Simulation summary

We ran DFT (PBE) on α-gallium phosphate and found that its computed direct gap Eg^dir is 4.54 eV. In experiments on GaPO4 (P3121), the band gap is 7.1 eV.

When CeIrGe [Pnma] is calculated with r2SCAN meta-GGA, the net magnetization is 0.29 μ_B/atom.

When triclinic Cl₅NSi₂ [No. 2] is calculated with r²SCAN+D4, the ΔEf is -1.43 eV atom⁻¹.

We ran HSEsol on monoclinic Mg₂P₂Zn [No. 14] and found that its net magnetization is 0.00 μ_B/atom.

We ran PBEsol+DMFT at 600 K with a fixed double counting, paramagnetic on trigonal Co₂Ni₄Sn₃Ti₃ [No. 164] (double counting: fixed, kelvin: 600) and found that its computed paramagnetic-phase band gap from dynamical mean-field theory is 0.0 eV, its DMFT mass renormalization is 1.5, its Sommerfeld coefficient γ per formula unit from DMFT is 34.1 mJ/(mol K²), its largest long-lived local moment along one axis in paramagnetic DMFT is 0.5 μ_B and its largest single-axis instantaneous local moment from dynamical mean-field theory is 1.64 μ_B.

We ran r2SCAN meta-GGA on trigonal FeIO₆Sr [No. 149] and found that its crystal density is 4.85 g/cc, its energy above the convex hull of competing phases is -26 meV per atom and its cohesion energy is 4.24 eV atom⁻¹.

We ran r2SCAN meta-GGA on tetragonal Cd₂Li₂Se₃ [No. 115] (without spin polarization) and found that its crystal density is 4.66 g/cc and its cohesion energy is 2.87 eV atom⁻¹.

We ran r2SCAN meta-GGA on tetragonal B₂Ir₅NiSc₂ [No. 127] and found that its cell volume per atom is 13.1 Å3/atom.

When tetragonal silica (SiO₂) [No. 87] (start: r²SCAN) is calculated with G₀W₀@r²SCAN, the lowest direct r2SCAN+G0W0 bandgap is 9.75 eV and the offset of the smallest direct gap above the band gap in G0W0 starting from r2SCAN is 0.00 eV. As measured, SiO2 (P42/mnm) has an optical gap of 8.75 eV (single crystal, 290 K, optical absorption threshold).

We ran DFT (PBE) on C38-type manganese aluminum germanide and found that its cell volume per atom is 14.9 Å3/atom. Measurements on it find a volume of 15.15 Å³/atom (diffraction).

When tetragonal MgNi₂Sb₂V [No. 122] is calculated with DFT (PBE), the crystal density is 6.79 g/cc, the energy above the convex hull of competing phases is 28 meV per atom, the cohesion energy is 3.92 eV atom⁻¹ and the DOS at the Fermi level is 0.79 per eV per atom.

When rhombohedral cesium magnesium fluoride (CsMgF₃) [No. 166] is calculated with r2SCAN meta-GGA, the crystal density is 4.41 g/cc, the energy above the convex hull of competing phases is 1 meV per atom and the cohesion energy is 4.51 eV atom⁻¹.

We ran r²SCAN+D4 on (PH4)(PI2Cl)I [P1] and found that its net magnetization is 0.00 μ_B/atom.

When rhombohedral CuMnO₃ [No. 161] is calculated with r2SCAN meta-GGA, the crystal density is 5.85 g/cc, the energy above the convex hull of competing phases is 97 meV per atom, the cohesion energy is 4.55 eV atom⁻¹ and the DOS at the Fermi level is 0.36 per eV per atom.

We ran the Bethe-Salpeter equation (on r²SCAN's bands) on monoclinic La₂O₈SbTa [No. 3] and found that its lowest singlet exciton binding energy from the Bethe–Salpeter equation is 0.793 eV, its E(first bright exciton) − E(S1) is 456 meV, its total oscillator strength of the lowest bright exciton is 0.39 per nm³, its f_osc (first bright exciton, optimal polarization) is 1.2 per nm³ and its ΔEST is 156.6 meV.

When rhombohedral Al₂B₆Mg₆O₅ [No. 166] is calculated with DFT (PBE), the net magnetization is 0.00 μ_B/atom.